Computed values

When the Ru2PtCuAl2 (010) surface [Cmmm, #65] (12.6 Å slab) is calculated with HISS+SOC, the theoretical VBM–CBM gap is 0.00 eV.
We ran hybrid DFT (HSE06) on a sheet of TiNiSnS3 [P21/m] (1 layer) and found that its theoretical VBM–CBM gap is 0.00 eV.
We ran hybrid DFT (HSE06) on the Zr3C2 (11-20) surface [R-3m, #166] (8.3 Å slab) and found that its theoretical VBM–CBM gap is 0.00 eV.
We ran r2SCAN+rVV10 on a 2D form of CaSn2S5 [Pmmn, #59] (1 ML) and found that its theoretical VBM–CBM gap is 1.74 eV.
We ran B1WC on Cd4ZnSe4S [P1, #1] and found that its theoretical VBM–CBM gap is 1.56 eV.
We ran hybrid DFT (HSE06) on PbBiO2Cl [Cmcm, #63] and found that its theoretical VBM–CBM gap is 3.16 eV. Experiment gives it an optical gap of 2.45 eV (at an unstated temperature, by diffuse reflectance, on a powder).
When a (10-10)-oriented slab of Ti4Nb3Pt2 (film thickness ~8 Å, plane indexed on the ordered lattice, Au replacing the outermost Pt atoms) is calculated with hybrid DFT (HSE06), the theoretical VBM–CBM gap is 0.00 eV.
When MgZnHg2SeTe3 [Pmm2] is calculated with hybrid DFT (HSE06), the theoretical VBM–CBM gap is 1.11 eV.
We ran HISS on Ba2PtAuAl4 [Amm2, #38] and found that its theoretical VBM–CBM gap is 0.00 eV.
When the Nb2Ni3Si (10-10) surface [P63/mmc, #194] (4.2 Å slab) is calculated with hybrid DFT (HSE06), the theoretical VBM–CBM gap is 0.00 eV.
When the Al (001) surface [P4132, #213] (10.4 Å slab) is calculated with hybrid DFT (HSE06), the theoretical VBM–CBM gap is 0.00 eV. When bulk Al (Fm-3m) is measured, the band gap is 0 eV (a metal, no gap).
We ran LDA+U+SOC on Li2NiO2 [P-3m1] and found that its theoretical VBM–CBM gap is 2.95 eV.
We ran r2SCAN+SOC on the (11-20) surface of Ga3BN2P2 [P3m1] (8.3 Å film) and found that its theoretical VBM–CBM gap is 1.03 eV.
We ran DFT (PBEsol) on the ordered InAs0.5Sb0.5 (101) surface [P4/nmm, #129] (8.5 Å slab) and found that its theoretical VBM–CBM gap is 0.00 eV. Measurements on InAs0.5Sb0.5 (alloy, zinc blende, F-43m) find a band gap of 0.11 eV (film, 5 K, magneto-infrared transmission).
When Sc2Ti2Ni8AlGa3 [Cm, #8] is calculated with hybrid DFT (HSE06), the theoretical VBM–CBM gap is 0.00 eV.
When the Ru5Ir6Co (001) surface [Immm, #71] (11.3 Å slab) is calculated with r2SCAN+rVV10, the theoretical VBM–CBM gap is 0.00 eV.
We ran hybrid DFT (HSE06) on MoWO4F4 [C2/m, #12] and found that its theoretical VBM–CBM gap is 4.06 eV.
When La6P5S [C2/m] is calculated with HSE03, the theoretical VBM–CBM gap is 0.00 eV.
When K2SrCd2O4 [C2/m, #12] is calculated with hybrid DFT (HSE06), the theoretical VBM–CBM gap is 2.73 eV.
When Fe2Ir2Rh2Pt3 [Cm, #8] is calculated with DFT (r2SCAN) (remark: not the ground state), the theoretical VBM–CBM gap is 0.00 eV.
When the Co5NiAl6 (100) surface [P2/m, #10] (12.0 Å slab) is calculated with DFT (PBEsol), the theoretical VBM–CBM gap is 0.00 eV.
We ran hybrid DFT (HSE06) on VSnSe4 [P-1, #2] and found that its theoretical VBM–CBM gap is 0.00 eV.
We ran HSE06+D3 on PtSSe [C2/m] and found that its theoretical VBM–CBM gap is 0.63 eV.
When ordered Ir2Te2.25S0.75 [P1, #1] is calculated with hybrid DFT (HSE06), the theoretical VBM–CBM gap is 0.37 eV.